NiCo2Fe3 (space group P4/mmm, No. 123)
functional: EAM (force field)
remark: without LO-TO splitting
highest-frequency Γ mode without LO–TO splitting: 282 1/cm

Cs3As (space group P63/mmc)
functional: GGA-PBEsol
average volume per atom: 44.9 Å³ per atom
experiment: Cs3As (P63cm): volume = 46.77 Å³/atom (293 K, diffraction)

trititanium aluminide (Ti3Al) (space group P63/mmc, No. 194), ε_[0001] = +1%, uniaxial
functional: WC
average volume per atom: 16.3 Å³ per atom
experiment: unstrained Ti3Al (P63/mmc): volume = 16.72 Å³/atom (300 K, diffraction)

NiPdGe (space group P3m1, No. 156), (0001)-plane biaxial strain: +1.6%
functional: GGA-PBE
lattice strain Δd/d0 of the (0001) planes: -3.605 %

IrRu2TiO8 (space group P2/m, No. 10)
functional: SevenNet-0 (machine-learned potential)
lowest zone-center optical phonon frequency (negative if imaginary): -95.11 1/cm

AlB3N4 (space group Imm2)
functional: PBE+D3(BJ)
remark: doubtful
directionally averaged hole effective mass (harmonic mean): 1.135 m_0

AlB2-type scandium diboride, ε_[1-100] = -1.5%, uniaxial
functional: r²SCAN
lowest zone-center optical phonon frequency (negative if imaginary): 417.9 1/cm

paraelectric lithium niobate (space group R-3c, No. 167)
functional: HSE
computed electronic band gap: 3.96 eV
experiment: LiNbO3 (R3c): band gap = 4.0 eV (approximate value)

SnMnAg2 (space group Fm-3m, No. 225)
functional: TPSS
heat of formation: 0.11 eV/atom

Li16Ta2As8O (space group R-3)
functional: r²SCAN
computed electronic band gap: 2.01 eV

SrHfSe3 (space group Pm-3m)
functional: MACE-MPA-0 (machine-learned potential)
arithmetic mean of the Voigt and Reuss shear moduli: 26.57 GPa
E_Hill: 69.97 GPa
C11: 118.9 GPa
C12: 35.98 GPa
C44: 19.57 GPa
isotropic Poisson ratio (VRH): 0.317

sinoite (disilicon dinitride oxide), (001)-plane biaxial strain: -3%
functional: HSE06@PBE
computed lowest direct band-gap energy E_dir: 7.021 eV

Li3InO2 (space group R-3m, No. 166)
functional: GGA-PBE
electron effective mass: 0.64 m_0

Ag (space group Fm-3m)
functional: GGA-PBEsol
average DOS within approximately ±0.2 eV of the Fermi level: 0.263 states/eV per atom
mean Fermi velocity ⟨vF⟩: 14.18 10⁵ m/s
arithmetic mean of the Voigt and Reuss shear moduli: 34.85 GPa
E_Hill: 95.26 GPa
C11: 143.6 GPa
C12: 106.5 GPa
experiment: shear modulus = 28 GPa (approximate), Young's modulus = 83 GPa (polycrystal, annealed, commercial purity), C11 = 123 GPa, C12 = 91.5 GPa (single crystal, 293 K, ultrasonic)

BaSrTi2O6 (space group P4/mmm), +2.4% biaxial strain in the (100) plane, other dimensions held
functional: GGA-PBEsol
lowest zone-center optical phonon frequency (negative if imaginary): -248.1 1/cm
relative permittivity εr (electronic contribution, averaged over directions): 6.654
n_avg (long-wavelength limit, mean over directions): 2.579
experiment: Ba0.5Sr0.5TiO3 (alloy, Pm-3m): electronic permittivity = 5.72 (298 K, square of refractive index, film deposited at 40% OMR, refractive index squared); Ba0.5Sr0.5TiO3 (alloy, perovskite, Pm-3m): refractive index = 2.19 (film, at 850 nm, average over 800-900 nm, Swanepoel envelope)

AlCu2ScO4 (space group C2/m, No. 12)
functional: GGA-PBEsol
remark: doubtful
directionally averaged hole effective mass (harmonic mean): 5.424 m_0

TiNbN2 (space group Fd-3m)
functional: GGA-PBE
polycrystalline longitudinal sound velocity: 8.527 km/s
polycrystalline transverse sound velocity: 4.751 km/s
Debye temperature from elastic constants: 726.4 K

Ti2MoHfO8 (space group Pmmm, No. 47)
functional: GGA-PBEsol
maximum local spin moment: 1.451 μB

TaZrC2 (space group Pmm2, No. 25)
functional: GGA-PBE
average volume per atom: 12.6 Å³ per atom

TaSnS2Se2 (space group P3m1)
functional: PET-OMAD-S (machine-learned potential)
remark: doubtful: it includes the strain energy of another functional's geometry
heat of formation: -0.51 eV/atom

Al2GaN3 (space group Immm, No. 71), (001)-plane biaxial strain: +1%
functional: HSE06@PBE
computed electronic band gap: 3.67 eV
experiment: Al2GaN3 (alloy, P63mc): band gap = 4.87 eV (film, optical transmittance and reflectance)

gahnite (zinc aluminate), (001)-plane biaxial strain: -3%
functional: revPBE
directionally averaged hole effective mass (harmonic mean): 1.157 m_0
ΔE vs. the undeformed cell: 14.48 meV/atom
average in-plane stress (σxx + σyy)/2 (tensile > 0): -7.959 GPa

Ta2ZrC3 (space group P-3m1, No. 164), ε_[0001] = +2.4%, uniaxial
functional: GGA-PBEsol
average DOS within approximately ±0.2 eV of the Fermi level: 0.293 states/eV per atom
ΔE vs. the undeformed cell: 9.054 meV/atom
applied uniaxial stress (σ > 0 for tension): 10.61 GPa

Zr2SiGeO8 (space group Cm)
functional: BLYP
remark: doubtful
directionally averaged hole effective mass (harmonic mean): 8.683 m_0